First-principles data

Calculations on HfS3Sr (P4mm, #99) with HSE06@PBE yield a computed energy band gap of 1.65 eV. Calculations on vacancy-ordered double perovskite Cl6Rb2Sn (Fm-3m, #225) with PBE+D3 yield a computed energy band gap of 2.17 eV. Experimentally, it has an optical gap of 4.42 eV (powder, diffuse reflectance). With PBEsol, we obtain for Al4CuRu (P21/m, #11) (-3% uniaxial strain parallel to [001]) a computed energy band gap of 0.00 eV. With PBE0@PBE, we obtain for Ge3O8Sn (Cmmm, #65) (-1.5% uniaxial strain parallel to [001]) a computed energy band gap of 3.47 eV. With AM05, we obtain for O2Ti (P42/nmc, #137) a computed energy band gap of 2.40 eV. When O2Ti (phase not stated) is measured, the band gap is 3.0 eV (bulk). Calculations on TiPd4AuZn2 (R-3m) with r2SCAN+SOC yield a computed energy band gap of 0.00 eV. Calculations on a sheet of Sb2Se3 with HSE06@PBE yield a computed energy band gap of 1.22 eV. With HSE06@PBE, we obtain for HfZrO4 (P-4m2) (at 2 GPa) a computed energy band gap of 6.28 eV.